DFT results

Q: What does r2SCAN give for Ti3Pd3GeSi2 (P-62m) (-3.6% biaxial strain in the (0001) plane, other dimensions held)?
A: The average nearest-neighbor distance ⟨dNN⟩ is 2.445 angstrom, the minimum first-shell coordination distance d_min of Ti is 2.617 angstrom and the longest Ti bond length in the first coordination shell is 3.223 angstrom.

Q: What does LAK give for trigonal HgZnS2 (mercury zinc sulfide) (P3m1, trigonal)?
A: The volume is 24 Å³/atom.

Q: What does PBEsol give for orthorhombic YSc3InN5 (yttrium scandium indium nitride) (Imm2, orthorhombic) (at 10 GPa)?
A: The volume is 12 Å³/atom.

Q: What does PBEsol give for tetragonal As6Ga7Sb (I-4m2, tetragonal)?
A: The computed band gap is 0.2 eV.

Task: estimate the PBEsol result for CoNi4Si10 (I4/mmm) (-3% uniaxial strain along [100]).
Answer: mean density of states in a window of roughly ±0.4 eV centred on EF 0.234 states/eV per atom, strain energy per atom 5.794 meV/atom and uniaxial stress σ (positive in tension) -5.045 GPa

Q: What does r2SCAN give for cubic Rb-Bi compound Rb3Bi (Fm-3m, cubic) (at 2 GPa)?
A: The conduction-band effective mass is 0.14 m_0.

Q: What does PET-OMat-S (machine-learned potential) give for orthorhombic Co3PdB2 (cobalt palladium boride) (Fmm2, orthorhombic) (-1.5% uniaxial strain along [001])?
A: The strain energy per atom is 1.899 meV/atom and the uniaxial stress σ (positive in tension) is -4.228 GPa.

Task: estimate the r2SCAN result for monoclinic CdGe2O7Sn (C2, monoclinic) (+1% uniaxial strain along [100]).
Answer: longest O bond length in the first coordination shell 1.767 angstrom and average transverse strain -0.349 %

Q: What does PBEsol give for rhombohedral Ti4NbN5 (titanium niobium nitride) (R-3m, rhombohedral) (+0.8% uniaxial strain along [0001])?
A: The volume is 10 Å³/atom.

Task: estimate the PBEsol result for tetragonal Sc3Al2N5 (scandium aluminum nitride) (I4/mmm, tetragonal) (+2.25% shear strain between [110] and [001]).
Answer: strain energy per atom 3.061 meV/atom and shear stress 4.268 GPa

Q: What does LDA give for PbTiO3 (Amm2) (on the lattice of PbZrO3)?
A: The conduction-band effective mass is 1.29 m_0.

Task: estimate the PET-OMat-S (machine-learned potential) result for SnWO5 (I4mm) (remark: without LO-TO splitting).
Answer: highest Γ-point phonon frequency 985 cm⁻¹

Q: What does optB88-vdW give for tetragonal Ti-Cu-Ni compound Ti4Cu5Ni (P4/mmm, tetragonal)?
A: The net magnetic moment μ is 0.2 μB/atom.

Task: estimate the r²SCAN+D3(BJ) result for Bi8Te9 (R-3m).
Answer: volume 35 Å³/atom
Measurements on Bi8Te9 (R-3m) find a volume of 34.02 Å³/atom (diffraction).

Q: What does vdW-DF-cx give for tetragonal CNNbZr (P4/mmm, tetragonal) (-1.5% uniaxial strain along [001]) (remark: without LO-TO splitting)?
A: The highest Γ-point phonon frequency is 591 cm⁻¹.

Task: estimate the PBE result for tetragonal LiCr2InF8 (lithium chromium indium fluoride) (I422, tetragonal) (+2.4% biaxial strain in the (001) plane, other dimensions held).
Answer: largest local magnetic moment (spin contribution) 3.657 μB, strain energy per atom 4.412 meV/atom and mean in-plane stress σ∥ (positive = tensile) 2.990 GPa

Q: What does PBEsol give for YAl3 (Pm-3m) (on the lattice of YPt3)?
A: The average nearest-neighbor distance ⟨dNN⟩ is 2.873 angstrom and the ⟨dNN⟩ (Al site, 12-fold coordination) is 2.873 angstrom.

Q: What does r2SCAN give for orthorhombic Hf2NbN3 (hafnium niobium nitride) (Cmcm, orthorhombic)?
A: The mean density of states in a window of roughly ±0.4 eV centred on EF is 0.363 states/eV per atom and the energy relative to the I4/mmm ordering is 9.430 meV/atom.

Task: estimate the PBEsol result for orthorhombic BaCaAu2Si2 (barium calcium gold silicide) (Pmm2, orthorhombic) (-3% uniaxial strain along [001]) (remark: doubtful).
Answer: strain energy per atom 6.755 meV/atom

Task: estimate the HSE06@PBE result for cubic cesium germanium triiodide (Pm-3m, cubic).
Answer: computed minimum direct band gap 1.196 eV
When CsGeI3 (R3m) is measured, the band gap is 1.63 eV.

Task: estimate the PBE result for hexagonal Zr-Ti-Cr-Fe compound Zr2TiCr12Fe (P-6m2, hexagonal).
Answer: E_f 0.4 eV/atom

Q: What does PBE give for cubic perovskite rubidium nickel fluoride?
A: The arithmetic mean of the Voigt and Reuss shear moduli is 39.60 GPa, the E_Hill is 100.8 GPa, the maximum zone-centre phonon frequency ω_max of the modelled cell is 422.0 cm⁻¹, the largest local magnetic moment (spin contribution) is 1.614 μB, the ν_VRH is 0.273 and the longitudinal wave velocity of the polycrystalline aggregate is 5.160 km s⁻¹.

Q: What does LDA give for rhombohedral GeSi (R-3m, rhombohedral)?
A: The arithmetic mean of the Voigt and Reuss shear moduli is 61.58 GPa, the E_Hill is 148.9 GPa, the elastic modulus C11 is 175.6 GPa, the elastic modulus C12 is 45.43 GPa and the elastic modulus C13 is 35.59 GPa.

Q: What does PET-MAD-S 1.6 (machine-learned potential) give for monoclinic VW2MoSi8 (vanadium tungsten molybdenum silicide) (P2/m, monoclinic) (-2% biaxial strain in the (010) plane)?
A: The volume is 13 Å³/atom.